barium indate (Ba$_2$In$_2$O$_5$) in C2/m, no. 12 was studied in r2SCAN meta-GGA, where its theoretical smallest direct gap equals 2.347 eV. In experiments on Ba2In2O5 (Ima2), the optical gap is 2.94 eV (at an unstated temperature, by diffuse reflectance spectroscopy, on a polycrystal). Within DFT-LDA, the (110) surface of NaTaN2 in I-42d (11.3 Å film) is found to have a theoretical smallest direct gap of 1.105 eV. The (11$\bar{2}$0) facet of Ga$_4$AlP$_3$As$_2$ in R3m, no. 160 (3.9-Å-thick slab) was studied in HISS+SOC, where its theoretical smallest direct gap equals 3.037 eV. Within GW (G0W0 from r²SCAN), a (101) thin film of calcium chloride (CaCl$_2$) (approximately 14 Å thick) (remark: doubtful) is found to have a theoretical smallest direct gap of 8.666 eV. Within HSEsol+SOC, the (110) facet of cubic elpasolite Cs$_2$KInCl$_6$ (11.5-Å-thick slab) is found to have a theoretical smallest direct gap of 4.749 eV. La2NSeF in C2/m was studied in HSE06 hybrid DFT, where its theoretical smallest direct gap equals 3.268 eV. Within sX-LDA, the (001) surface of weissbergite (TlSbS2) in P-1 (11.2 Å film) is found to have a theoretical smallest direct gap of 1.843 eV. Measurements on bulk TlSbS2 (P-1) find a smallest direct gap of 1.69 eV (300 K, reflectivity). Within HSE06 hybrid DFT, the (100) facet of Li$_4$OBr$_2$ in I4/mmm, no. 139 (3.9-Å-thick slab) is found to have a theoretical smallest direct gap of 5.286 eV.